NaMn₃Ge₄O₁₂ (Im-3, no. 204) was studied in DFT (r2SCAN) (remark: the magnetic order is undecided), where its site magnetic moment (max.) equals 3.87 μB, its magnetic polarization J equals 0.28 T, its absolute DOS spin polarization at E_F equals 32 % and its energy by which FM order is favored over the best competing order equals -7 meV per magnetic atom.
Rh₂VSb (I4/mmm, no. 139) was studied in DFT-PBE, where its V/N equals 15.5 Å3/atom.
Within hybrid DFT (HSE06), Mg₂SiS₄ (Pc, no. 7) is found to have a calculated band-gap energy of 4.27 eV.
Within DFT (r2SCAN), LaIrIn₅ (P4/mmm, no. 123) (treated as non-magnetic) is found to have a calculated band-gap energy of 0.00 eV.
Within r2SCAN+U, CrRu₂O₆ (P4₂/mnm, no. 136) is found to have a crystal density of 6.24 g/cm³, an E_compound − E_competing phases of -6 meV/atom and a total density of states (TDOS) at E_F of 0.28 per eV per atom.
Within hybrid DFT (HSE06), CsMnFeSe₃ (C222₁, no. 20) is found to have a calculated band-gap energy of 1.56 eV.
SrCrMoO₇ (Aem2, no. 39) was studied in DFT (r2SCAN), where its total magnetic moment per atom equals 0.00 μB per atom.
Mn₃TeCl₄ (P3m1, no. 156) was studied in r2SCAN+U+rVV10, where its calculated smallest direct band-gap energy E_g,dir equals 2.03 eV.
Within DFT (r2SCAN), RbClO4 (I41/amd) is found to have a total magnetic moment per atom of 0.00 μB per atom.
Within DFT (r2SCAN), Sr₂ZnAs₂ (Ibam, no. 72) is found to have a crystal density of 4.81 g/cm³, an E_compound − E_competing phases of -65 meV/atom and a cohesive energy per atom of 3.31 eV atom⁻¹.
Al₄Si₄C₇ (P-3m1, no. 164) was studied in DFT-PBE, where its formation energy from the elements equals -0.07 eV atom⁻¹.
MnFeO₃ (Cc, no. 9) was studied in r2SCAN+U, where its maximal altermagnetic spin-splitting energy equals 0.23 eV and its average AM spin splitting equals 0.063 eV.
CaLaZn₂ (Fm-3m, no. 225) was studied in DFT (r2SCAN), where its total magnetic moment per atom equals 0.00 μB per atom.
Within r2SCAN+rVV10, Rb₄N₅(N₃)I₂ (Pmm2, no. 25) is found to have a formation energy from the elements of -0.54 eV atom⁻¹.
FeV₂Se₄ (P2/m, no. 10) was studied in DFT (r2SCAN), where its total magnetic moment per atom equals 0.00 μB per atom.
Within r2SCAN+rVV10, CdPbPo₂ (P3m1, no. 156) is found to have a V/N of 37.7 Å3/atom.
Experimentally, UCo2Ge2 (I4/mmm) has a volume of 15.81 Å³/atom (diffraction). UCo₂Ge₂ (C2/m, no. 12) was studied in DFT (r2SCAN), where its V/N equals 15.7 Å3/atom.
Ba2GdCu3O6 (P4/mmm) was studied in DFT (r2SCAN), where its crystal density equals 6.72 g/cm³, its E_compound − E_competing phases equals -22 meV/atom and its cohesive energy per atom equals 5.18 eV atom⁻¹.
Within DFT-PBE, Cs₂TlLuF₆ (Fm-3m, no. 225) is found to have a formation energy from the elements of -3.09 eV atom⁻¹.
CaF2·5H2O (C2) was studied in r2SCAN+D3, where its formation energy from the elements equals -1.57 eV atom⁻¹.
Within r2SCANh, MgSnP₂ (Cc, no. 9) is found to have a formation energy from the elements of -0.31 eV atom⁻¹.
BaAgF₆ (P-1, no. 2) was studied in r2SCAN+rVV10, where its formation energy from the elements equals -2.30 eV atom⁻¹.
Within DFT (r2SCAN), Gd₂CCl (R-3m, no. 166) is found to have a formation energy from the elements of -1.28 eV atom⁻¹.
Within DFT-PBE, CsScSn₂S₆ (C2/m, no. 12) is found to have a formation energy from the elements of -0.98 eV atom⁻¹.